Calculated properties

CeRuPO (space group P4/nmm)
functional: r2SCAN+rVV10
net magnetic moment: 0.17 μB per atom
measured: saturation moment per atom 0.1075 μB (tetragonal ZrCuSiAs type, single crystal, along c, 2 K, SQUID magnetization)

ZrNbSi₂ (space group Pmmm)
functional: PBE
volume: 17.1 Å³ per atom

MnCoNi₆ (space group P4/mmm), biaxial ε_∥ = +1.5%, (001) plane
functional: PBE
strain normal to the (001) plane: -1.643 %

L12 CuPt₃ (space group Pm3̄m), under +3.6% shear between [110] and [001]
functional: PBE
mean distance to the nearest neighbour: 2.719 Å
shortest distance from Pt to its first shell of neighbours: 2.719 Å
longest distance from Pt to its first shell of neighbours: 2.789 Å

TiPd (space group R3̄m)
functional: PET-MAD-S 1.6 (machine-learned potential)
energy relative to the CsCl type structure: 103.7 meV/atom

wurtzite AlAs
functional: r2SCAN
calculated smallest direct gap: 2.296 eV
measured: AlAs (F-43m): smallest direct gap 3.0 eV (298 K)

ordered WS₁.₇₅Se₀.₂₅ (space group P3m1), under 1 GPa pressure
functional: GFN1-xTB (tight binding)
mean electron effective mass: 0.62 electron masses

ZnTiO₃ (space group Pm3̄m), under 3 GPa pressure
functional: PBE
bulk modulus: 191 GPa

wurtzite CdTe (space group P63mc), at 0.5 GPa
functional: PBE
remark: without LO-TO splitting
highest zone-center phonon frequency: 138 cm⁻¹
measured: CdTe (F-43m) at ambient pressure: highest zone-centre phonon 141 cm⁻¹ (Raman scattering)

ordered Ge₀.₅Si₀.₅O₂ (space group Cmmm), under 4 GPa pressure
functional: PBE
lattice constant a: 6.086 Å
lattice constant b: 6.156 Å
lattice constant c: 2.793 Å
density: 5.227 g/cm³
mean distance to the nearest neighbour: 1.815 Å
shortest distance from Si to its first shell of neighbours: 1.804 Å

Zn2Te3O8 (space group C2/c), +3% biaxial strain in the (001) plane
functional: LAK
remark: doubtful
hole mass (harmonic mean over directions): 2.095 m_e

AgSrLaTeO₆ (space group F4̄3m)
functional: PBE
lowest optical phonon at the zone centre (negative if imaginary): -248.2 cm⁻¹

IrIn₆Si₂O₈ (space group Fm3̄m), (001)-plane biaxial strain: -3.6%, cell clamped out of plane
functional: PBE
calculated band gap: 0.00 eV

CPH6F, sheet
functional: PW91
remark: doubtful
ionization potential: 6.01 eV

C (space group Fd-3m)
functional: rev-vdW-DF2
shear modulus (Hill average): 516.9 GPa
Young's modulus (Hill average): 1110 GPa
energy relative to the P63/mmc structure: 40.30 meV/atom
Poisson's ratio (Hill average): 0.074
Vickers hardness (empirical estimate): 78.04 GPa
measured: shear modulus 535.7 GPa (diamond, isotropic polycrystal average), Young's modulus 1141 GPa (diamond, natural diamond), Poisson's ratio 0.069 (diamond), Vickers hardness 7000 kgf/mm² (diamond)

Na3LiS4 (space group P-3m1)
functional: PBE
calculated smallest direct gap: 1.355 eV

InScN2 (space group P3m1)
functional: PET-OMAD-S (machine-learned potential)
formation energy: -0.89 eV per atom

ScNbO₄ (space group P4̄m2), fixed YNbO₄ cell
functional: PBEsol
remark: doubtful
mean electron effective mass: 0.61 electron masses

GeBiSbTe4 (space group P2/m), +2% biaxial strain in the (100) plane
functional: PBE
volume: 31.8 Å³ per atom

ordered ZrSnS₂.₅Se₁.₅ (space group Pm)
functional: LDA
remark: doubtful: it includes the strain energy of another functional's geometry
formation energy: -0.93 eV per atom

Si₂GeN₄ (space group P1)
functional: r2SCAN
volume: 11.1 Å³ per atom

Pd₃Cu₃Sn₂ (space group R3m)
functional: PBEsol
density: 10.43 g/cm³
mean distance to the nearest neighbour: 2.610 Å
lattice constant a: 4.375 Å
lattice constant c: 21.54 Å
mean distance from the Pd site to its 14 nearest neighbours: 2.870 Å

3C-Ag
functional: SCAN
density of states within about 0.2 eV of the Fermi level: 0.255 states/eV per atom
mean Fermi velocity: 14.75 10⁵ m/s

Sr2BN2I (space group R-3m)
functional: PET-OMAD-S (machine-learned potential)
formation energy: -1.38 eV per atom

ordered Hg₀.₅Zn₀.₅Te (space group P4̄m2), ε_[110] = -2.25%, uniaxial
functional: PBEsol
mean transverse strain: 0.915 %

Bi₆Te₅Se (space group P3m1), ε_[11̄00] = +2%, uniaxial
functional: HSE06@PBE
remark: doubtful: the gap is so narrow that the bands may be crossed or inverted
calculated band gap: 0.09 eV

AuIn₂Sn₂Sb (space group R3m), biaxial ε_∥ = +2.4%, (0001) plane
functional: PET-MAD-S 1.6 (machine-learned potential)
volume: 28.1 Å³ per atom

Mn₂As (space group P4/nmm)
functional: r2SCAN
density of states within about 0.2 eV of the Fermi level: 0.521 states/eV per atom
spin polarisation near the Fermi level: -11.46 %
largest spin moment on one atom: 3.963 μB
measured: ordered moment 3.5 μB (Cu2Sb (C38) type, for Mn, 298 K, B site, neutron diffraction)

Ga₄Al₂NAs₅ (space group P3m1)
functional: GFN1-xTB (tight binding)
remark: without LO-TO splitting
highest zone-center phonon frequency: 437 cm⁻¹

Ce (space group Fm-3m), started as fcc
functional: SCAN
density of states within about 0.4 eV of the Fermi level: 1.957 states/eV per atom

Sn₄PbGe₃ (space group Pm)
functional: MACE-MPA-0 (machine-learned potential)
volume: 31.3 Å³ per atom

B2NP (space group P-6m2), at 3 GPa
functional: GFN1-xTB (tight binding)
volume: 11.9 Å³ per atom